[DFT (PBE)] ZrSiO₄ [No. 141]: calculated direct gap Eg^dir = 4.80 eV
[revPBE+D3] Pb2VO2(SeO3)2Cl [P21] (remark: D3 may have made this false): calculated direct gap Eg^dir = 1.43 eV
[CAM-B3LYP] iridarsenite (IrAs₂) [No. 14], on the r2SCAN structure: calculated direct gap Eg^dir = 3.84 eV
[r2SCANh] EuCdGeSe4 [Ama2], on the r2SCAN+rVV10 structure: calculated direct gap Eg^dir = 0.92 eV; vs experimental value: band gap = 2.25 eV
[DFT (PBE)] BaTi₄O₉ [No. 59]: calculated direct gap Eg^dir = 3.01 eV
[HSE06 with spin-orbit coupling] Cd₄P₂I₃ [No. 61], on the r2SCAN+rVV10 structure: calculated direct gap Eg^dir = 2.35 eV
[HSE06 hybrid DFT] RbCu₂VS₄ [No. 40]: calculated direct gap Eg^dir = 2.27 eV; vs experimental value: band gap = 1.45 eV (optical measurement)
[TASK] hexagonal LaBr₃, on the r2SCAN+rVV10 structure: calculated direct gap Eg^dir = 4.16 eV; vs experimental value: band gap = 5.3 eV
[PBEsol-1/2] layered LiCoO₂, on the r2SCAN+U structure: calculated direct gap Eg^dir = 1.26 eV
[DFT-LDA] TlPbI₃ [No. 63]: calculated direct gap Eg^dir = 1.84 eV; vs experimental value: band gap = 2.23 eV (powder, 295 K, diffuse reflectance)
[BEEF-vdW] Tl3CuNb2Se12 [P21/c]: calculated direct gap Eg^dir = 1.08 eV
[G0W0@r2SCAN, plus r2SCAN's shift by spin-orbit coupling] KGaSnSe₄ [No. 23], on the r2SCAN+rVV10 structure: calculated direct gap Eg^dir = 3.30 eV; vs experimental value: KGaSnSe4 (γ, cubic, Pa-3): band gap = 2.1 eV
[HISS] Ba6Al4(B6O13)(B6O14)(BO3)2 [P-1], on the r2SCAN structure: calculated direct gap Eg^dir = 7.17 eV
[vdW-DF2] NaAsS₂ [No. 14]: calculated direct gap Eg^dir = 1.23 eV; vs experimental value: band gap = 2.23 eV
[optB86b-vdW] CdSiO₃ [No. 14]: calculated direct gap Eg^dir = 2.71 eV; vs experimental value: band gap = 5.1 eV (powder, 10 K, synchrotron UV-VUV luminescence excitation edge)
[HSE06 hybrid DFT] skutterudite IrSb₃, on the r2SCAN structure: calculated direct gap Eg^dir = 0.68 eV
[LAK] Bi₂MnTe₄ [No. 166]: calculated direct gap Eg^dir = 1.18 eV; vs experimental value: band gap = 0.17 eV (single crystal, 30 K, infrared interband onset)
[G0W0@HSE06] Ca₂Ge [No. 62], on the r2SCAN structure: calculated direct gap Eg^dir = 1.00 eV
[SCAN] alpha-Bi2O3 [P21/c]: calculated direct gap Eg^dir = 2.73 eV; vs experimental value: Bi2O3 (β, tetragonal, P-421c): band gap = 2.58 eV
[r2SCANh] hetaerolite (ZnMn₂O₄): calculated direct gap Eg^dir = 2.46 eV; vs experimental value: band gap = 1.7 eV (spinel, p-type)
[DD-RSH-CAM with spin-orbit coupling] Ag₂PdO₂ [No. 71], on the r2SCAN structure: calculated direct gap Eg^dir = 2.35 eV
[HSE06+D3] BaSn₂S₅ [No. 56]: calculated direct gap Eg^dir = 2.69 eV
[DD-RSH-CAM] rock-salt CaO [Fm-3m], on the r2SCAN structure: calculated direct gap Eg^dir = 7.50 eV; vs experimental value: smallest direct gap = 6.88 eV (NaCl structure, 2 K, at X)
[rVV10] BaMnF₄ [No. 36]: calculated direct gap Eg^dir = 2.28 eV
[DFT (PBEsol)] CdI2-type ZrSe₂: calculated direct gap Eg^dir = 1.02 eV; vs experimental value: smallest direct gap = 1.61 eV
[r2SCAN meta-GGA] zinc-blende CuBr: calculated direct gap Eg^dir = 0.88 eV; vs experimental value: band gap = 2.94 eV (cubic, 300 K, direct)
[r2SCAN0] Cs₃Nb₂AsSe₁₁ [No. 9]: calculated direct gap Eg^dir = 2.97 eV
[SCAN] CsGeB₃O₇ [No. 33]: calculated direct gap Eg^dir = 5.38 eV; vs experimental value: band gap = 5.76 eV
[SCAN] tetradymite-type Sb2Te2Se [R-3m]: calculated direct gap Eg^dir = 0.08 eV; vs experimental value: band gap = 0.34 eV (296 K, optical transmission)
[HSEsol] Na₂SiO₃ [No. 36]: calculated direct gap Eg^dir = 6.03 eV
[r2SCANh] Si: calculated direct gap Eg^dir = 3.24 eV; vs experimental value: smallest direct gap = 3.4 eV (300 K)
[G0W0@HSE06] K₂ZnSn₂Se₆ [No. 130], on the r2SCAN+rVV10 structure: calculated direct gap Eg^dir = 3.31 eV